DFT results

Calculations on ZrTaNb (space group Cm) with PET-OMat-S (machine-learned potential) yield a volume per atom of 19.7 A^3/atom. With PBEsol, we obtain for Heusler Co2MnGa a volume per atom of 11.2 A^3/atom. Calculations on intermetallic PdAu2Al6 (space group Immm, orthorhombic) with PET-MAD-S 1.6 (machine-learned potential) yield a volume per atom of 17.9 A^3/atom. With SevenNet-0 (machine-learned potential), we obtain for intermetallic ZrPdSn (space group P6_3/mmc, hexagonal) a volume per atom of 19.3 A^3/atom. Measurements on ZrPdSn (F-43m) find a volume of 21.05 Å³/atom (diffraction). Calculations on HfNbTi3C5 (space group I4mm) with PBEsol yield a volume per atom of 10.6 A^3/atom. With PBEsol, we obtain for V2IrC (space group P63/mmc) a volume per atom of 11.2 A^3/atom. Calculations on Sn3Ge3Si4 (space group Imm2, orthorhombic) with GFN1-xTB (tight binding) yield a volume per atom of 25.4 A^3/atom. With rev-vdW-DF2, we obtain for ruthenium silver oxide (RuAg2O5) (space group I4mm, tetragonal) a volume per atom of 15.0 A^3/atom. Calculations on K2HfH4F2 (space group Amm2) with r2SCAN yield a volume per atom of 12.6 A^3/atom. With MACE-MPA-0 (machine-learned potential), we obtain for ZnHg3S2Se2 (space group C2) a volume per atom of 27.0 A^3/atom. Calculations on Ti4In5AgAl6 (space group Fmmm) with PBEsol yield a volume per atom of 17.5 A^3/atom. Calculations on intermetallic Ti7Ni6 (space group R-3m, rhombohedral) with MEAM (force field) yield a volume per atom of 14.1 A^3/atom.